Crystal & Symmetry & Theory & V/N [Å³ per atom] & experiment \\
\hline
orthorhombic barium plutonate (BaPuO$_3$) & Pnma & r2SCAN+rVV10 & 16.6 & volume 16.84 Å³/atom (diffraction) \\
orthorhombic Li$_5$AlTe$_4$ & Pmmn & optB86b-vdW & 26.7 & - \\
hexagonal GaAs$_2$O$_6$ & P6$_3$ & r2SCAN & 12.8 & - \\
monoclinic LiSr$_8$Cu$_3$(AsO$_4$)$_7$(SO$_4$) & Pm & r2SCAN+U & 15.3 & - \\
tetragonal LaPd$_2$ & I4/mmm & r2SCAN & 21.4 & - \\
rhombohedral CsTiReN$_4$ & R$\bar{3}$m & r2SCAN+rVV10 & 20.5 & - \\
monoclinic CsSc$_3$S$_5$ & C2/m & r2SCAN+rVV10 & 23.6 & - \\
Mg3MnO4 & Cmmm & r2SCAN+U & 9.8 & - \\
rhombohedral Mg$_8$Hg$_4$Ti$_8$O$_{11}$ & R$\bar{3}$m & r2SCAN & 12.4 & - \\
Cr12Ge6O27Cl4F2 & C2 & r2SCAN+U+rVV10 & 14.5 & - \\
rhombohedral Ti$_4$Au$_2$SiC$_2$ & R3m & r2SCAN & 13.9 & - \\
Al17P18H3 & Cm & r2SCAN & 19.7 & - \\
monoclinic CoGeSe & P2$_1$/c & r2SCAN+rVV10 & 15.6 & - \\
tetragonal Y$_7$Ir$_6$ & I4/mmm & r2SCAN & 21.3 & - \\
tetragonal HgCd$_3$Zn$_2$Te$_2$Se$_4$ & P$\bar{4}$m2 & r2SCAN+rVV10 & 28.3 & - \\
Ru2HfSi & Fm-3m & r2SCANh & 14.4 & - \\
trigonal CsLa$_2$Te$_3$ & P$\bar{3}$m1 & r2SCAN & 40.3 & - \\
MgTi7Al8 & I4/mmm & r2SCAN & 16.3 & - \\
trigonal Sc$_5$GeTa$_{18}$S$_{36}$ & P312 & r2SCAN+rVV10 & 18.7 & - \\
trigonal Cs$_6$Li$_6$Sc$_{47}$In$_{37}$Te$_{96}$ & P$\bar{3}$m1 & r2SCAN+rVV10 & 30.5 & - \\
cubic PtZnSn & F$\bar{4}$3m & r2SCAN & 19.5 & - \\
trigonal YThBeAl$_2$Si$_3$ & P3m1 & r2SCAN & 19.6 & - \\
orthorhombic Ru$_4$Ga$_3$Ge & Pmmm & r2SCAN & 13.5 & - \\
Cs2VSe3 & C2/m & r2SCAN+rVV10 & 36.5 & - \\
monoclinic In$_8$Ga$_7$Al$_{16}$IrO$_{48}$ & P2 & HSE06 & 11.6 & - \\
rhombohedral Be$_2$TiO$_4$ & R$\bar{3}$ & r2SCAN & 9.8 & - \\
orthorhombic CaNiGe$_2$ & Cmcm & r2SCAN & 18.2 & - \\
monoclinic Ni$_3$VW$_2$O$_{12}$ & P2/c & r2SCAN & 10.3 & - \\
orthorhombic Hf$_3$RhB$_4$ & Pmmm & r2SCAN & 11.7 & - \\
tetragonal NaSr$_{14}$B$_5$N$_{15}$ & P4/m & r2SCAN & 17.4 & - \\
hexagonal Mn$_2$Ge & P6$_3$/mmc & r2SCAN & 14.4 & - \\
monoclinic Sr$_3$Cu$_3$Mn$_2$O$_4$S$_3$ & P2 & r2SCAN & 15.6 & - \\